{"compound": "AlI3", "space_group": "P21/c", "method": "HSEsol", "calculated energy gap [eV]": 4.1}
{"compound": "Rb3Nb2AsSe11", "space_group": "Cc", "method": "optB86b-vdW", "calculated energy gap [eV]": 1.1}
{"compound": "K4Nb6O17", "space_group": "Pna21", "method": "optB88-vdW", "heat of formation [eV per atom]": -2.8}
{"compound": "α-chromium", "method": "HSEsol", "θ_Debye [K]": 585, "experimental value": "Debye temperature 606 K (compiled low-temperature limit)"}
{"compound": "rock-salt RbI", "space_group": "Fm-3m", "method": "MS2", "sound velocity, longitudinal [km s⁻¹]": 2.27, "transverse sound velocity vt [km s⁻¹]": 1.24, "θ_Debye [K]": 106, "experimental value": "longitudinal speed of sound 2.231 km/s (NaCl structure, polycrystal, derived from elastic constants and density, VRH average), transverse speed of sound 1.198 km/s (298 K), Debye temperature 103 K (0 K)"}
{"compound": "NZP-type RbTi2(PO4)3", "method": "r²SCAN", "cohesive energy [eV per atom]": 5.81}
{"compound": "skutterudite LaRu4Sb12", "method": "PBE+D3", "shear modulus (isotropic average) [GPa]": 52.9, "isotropic Young's modulus [GPa]": 136, "Poisson coefficient ν in the isotropic approximation": 0.285, "c11 [GPa]": 209, "c12 [GPa]": 53.9, "c13 [GPa]": 53.9, "experimental value": "C11 167.6 GPa (single crystal, 77 K, ultrasound)"}
{"compound": "GdPt", "space_group": "Pnma, no. 62", "method": "vdW-DF3-opt2", "heat of formation [eV per atom]": -1.2, "experimental value": "formation enthalpy -218.6 kJ/mol (powder, direct synthesis calorimetry)"}